{"formula": "CdI2-type SnSe₂", "case": "biaxial ε_∥ = -1%, (0001) plane", "expt.": "unstrained SnSe2 (CdI2 type, P-3m1): smallest direct gap = 1.97 eV (single crystal, 77 K, allowed direct transitions, optical absorption edge)", "xc": "r2SCAN+D3(BJ)", "computed smallest direct gap [eV]": 1.478}
{"formula": "SiO₂", "sg": "P6₂22, #180", "expt.": "SiO2 (P42/mnm): optical gap = 8.75 eV (single crystal, 290 K, optical absorption threshold)", "xc": "HSE06@PBE", "computed smallest direct gap [eV]": 7.462}
{"formula": "zinc-blende SiGe", "sg": "F-43m", "case": "+3.38% shear strain between [110] and [001]", "xc": "AM05", "frequency of the lowest Γ-point optical mode (negative values denote imaginary frequencies) [cm^-1]": 405.6}
{"formula": "Ta₂VC₃", "sg": "Immm, #71", "case": "biaxial ε_∥ = -1.2%, (100) plane", "xc": "DFT (PBEsol)", "electronic DOS in a window of about ±0.2 eV centered on the Fermi energy [states/eV per atom]": 0.422, "strain energy [meV per atom]": 7.038, "direction-averaged in-plane stress σ_ip (positive for tension) [GPa]": -8.626}
{"formula": "PtNiAgCu₅", "sg": "Pmm2, #25", "case": "-0.75% axial strain in the [001] direction", "xc": "PW91", "computed bandgap energy [eV]": 0.00}
{"formula": "Ba₂LaNbO₆", "sg": "Fm3̄m, #225", "expt.": "Ba2LaNbO6 (C2/m): volume = 16.10 Å³/atom (diffraction)", "xc": "PET-MAD-S 1.6 (machine-learned potential)", "average volume per atom [A^3/atom]": 16.4}
{"formula": "AlNbO₄", "sg": "P4̄m2, #115", "xc": "r2SCAN meta-GGA", "computed bandgap energy [eV]": 2.59}
{"formula": "h-BN", "case": "pressurized to 4.5 GPa", "expt.": "BN (hexagonal, P63/mmc) at ambient pressure: band gap = 6.4 eV (approximate)", "xc": "DFT-LDA", "computed bandgap energy [eV]": 2.87}
{"formula": "GeSb₂Se₂Te₂", "case": "nanosheet, +2% in-plane uniaxial strain perpendicular to the shortest lattice vector", "xc": "DFT-LDA", "remark": "doubtful", "electron affinity (EA) [eV]": 4.50}
{"formula": "Se", "sg": "P3121", "case": "-1.5% biaxial strain in the (0001) plane", "xc": "PBE+D3(BJ)", "electron band mass [m₀]": 0.08}
{"formula": "Na₂HgO₂", "sg": "I4/mmm, #139", "xc": "HSE06@PBE", "computed smallest direct gap [eV]": 3.273}
{"formula": "ScLuAl₂O₆", "sg": "P2₁/c, #14", "xc": "SCAN", "average volume per atom [A^3/atom]": 11.0}